DFT results

Crystal  Space group  System  Theory  Remark  Volume [Å³ per atom]  experiment
ZnGeCSe  I2₁2₁2₁  at p = 20 GPa  PET-OMat-S+D3(BJ) (machine-learned potential)  -  14.4  -
zinc orthosilicate (Zn₂SiO₄)  I4̄2d  -1.5% (001) biaxial strain  rigid-ion Morse (force field)  -  11.2  unstrained Zn2SiO4 (R-3): volume 12.42 Å³/atom (diffraction)
ScTaAs₂I₂  Pm  at p = 1 GPa  PBE+D3(BJ)  -  26.0  -
TiVO₄  Cmmm  +3% [001] uniaxial strain  PET-OMat-S (machine-learned potential)  -  10.6  -
Zr₂FeCu₃  R3̄m  -  optB88-vdW  doubtful  14.6  -
V2Se5  I4/mmm  at 3 GPa  PBEsol  -  31.3  -
ordered Hf₀.₅Ti₀.₅S₂  Cmmm  -  PET-OMAD-S (machine-learned potential)  -  20.5  -
NaCu₃O₂  R3̄m  -  vdW-DF  -  15.8  -